Computed values

| crystal | symmetry | method | bulk modulus [GPa] | measured |
|---|---|---|---|---|
| fcc Ru | - | RPBE | 289 | Ru (hcp, P63/mmc): bulk modulus 319.1 GPa (powder, 300 K, XRD compression curve to 151 GPa) |
| Sc2InAlN4 | P4/mmm | PET-OMat-S+D3(BJ) (machine-learned potential) | 190 | - |